Task: estimate the G0W0 from r²SCAN, with spin-orbit coupling where it matters, at 300 K result for Bi2Ca3Te6 [R-3m].
Answer: p-type DOS effective mass m_d* at the G₀W₀ level 1.46 m_0

Task: estimate the r²SCAN+rVV10, with independent particles result for BiRhNa [Pnma].
Answer: film extinction coefficient at 193 nm 1.31 and index of refraction of the film at 193 nm 1.51

Q: What does r2SCAN give for a (131)-oriented surface of GaMn3V2 [Cmmm]?
A: The specific surface energy is 1.88 J m⁻².

Q: What does r2SCAN give for MnIrSi [Pnma]?
A: The energy lowering from the most stable collinear to a non-collinear spin structure is 0.0 meV per magnetic atom, the energy gain of noncollinear order at fixed geometry is 2.7 meV per magnetic atom, the stabilisation energy of non-coplanar magnetic order with respect to the lowest-energy planar or collinear order is 0.0 meV per magnetic atom, the energy lowering from the trial's own spin structure to the most stable one found, whether collinear or non-collinear is 0.0 meV per magnetic atom, the net magnetisation per magnetic atom with non-collinear spins allowed is 0.00 μB and the net magnetization μ₀M with unconstrained spin directions is 0.00 T.

Task: estimate the a device simulation on DFT inputs result for HgIn2O4 [Fd-3m] (wavelength: 520, thickness: 2000, diameter: 50, bias: 3, gap: HSE06, bands: semilocal, hole mobility: 20) (remark: with an input set by hand).
Answer: μ_h (photodiode) 20.0 cm²/(V s)

Task: estimate the r²SCAN's bands fitted to HSE06's (with spin-orbit coupling) result for Zn3TeS2 [Cc].
Answer: band gap used in the calculation (HSE06 with spin-orbit coupling) 2.40 eV

Q: What does r2SCAN give for Th3BaAs4 [R-3m]?
A: The α²F-weighted log-average phonon energy from r2SCAN is 12.7 meV, the electron–phonon coupling constant times mean square phonon energy in r2SCAN is 60 meV² and the B_c(0 K) is 0 mT.

Q: What does r2SCAN give for X2-Y2SiO5 [C2/c]?
A: The calculated smallest direct gap is 5.46 eV.
In the lab, Y2SiO5 (C2/c) shows an optical gap of 6.69 eV (8 K).